Computed values

Na3Cu4S4 [P2/m]; r²SCAN+rVV10; calculated density: 3.95 g/cm³; formation energy ΔEcp relative to the most competing phases: 6 meV atom⁻¹; cohesive energy: 3.67 eV atom⁻¹; DOS at the Fermi level: 0.32 per eV per atom
cubic LuNaGe [F-43m]; DFT (r2SCAN); computed minimum direct energy gap: 0.90 eV
LaAcO2F2 [P-4m2]; DFT (r2SCAN); atomic volume: 16.7 Å³/atom
cubic ZrPdBa2O6 [Fm-3m]; PBEsol, harmonic; lowest zone-centre optic phonon wavenumber calculated with PBEsol (negative when imaginary): 116 cm-1; highest Γ-point phonon frequency without LO-TO splitting (PBEsol): 752 cm-1; lowest cell-doubling zone-boundary phonon frequency from PBEsol (imaginary frequencies given as negative): 88 cm-1; GGA-PBEsol frequency of the leading phonon instability (negative, 0 if absent): 0 cm-1; highest phonon frequency calculated with PBEsol: 760 cm-1; average phonon frequency (PBEsol): 306 cm-1
α-quartz-type BeF2; DFT (r2SCAN); formation enthalpy: -3.50 eV atom⁻¹; vs experiment: formation enthalpy = -1027 kJ/mol (298 K, Kubaschewski thermochemical tables)
orthorhombic AlLi2 [Cmcm]; DFT (r2SCAN); computed Eg: 0.00 eV
hexagonal AlInSiO4 [P63]; hybrid DFT (HSE06); computed Eg: 4.47 eV
Li8BaPd [Fm-3m]; the learned potential PET-MAD, at its own relaxed structure and not DFT's; equilibrium volume predicted by a machine-learned interatomic potential: 25.37 Å³/atom; MLFF-predicted E_form after MLFF relaxation: -0.083 eV atom⁻¹; energy relative to competing phases from a machine-learning potential at its own optimized geometries: 46 meV atom⁻¹
NaScTe2 [R-3m], temperature: 600, bands: hse06, carriers: electrons, doping: 19; AMSET without the carriers' screening of phonons (r²SCAN's bands fitted to HSE06's, with spin-orbit coupling); thermoelectric power from AMSET for 10¹⁹ electrons/cm³ at 600 K: -446 μV/K
B-β SnCsI3; the Wannier-Mott model (on r²SCAN's masses and permittivity); Wannier-Mott exciton radius: 92.2 Å; Wannier-Mott exciton binding energy: 0.011 eV
hexagonal HgRb6Se4 [P63mc]; r²SCAN+rVV10; static relative permittivity: 7.5
tetragonal InSbTe2 [I41/amd]; DFT (r2SCAN); minimum ħω_p over polarizations: 2.55 eV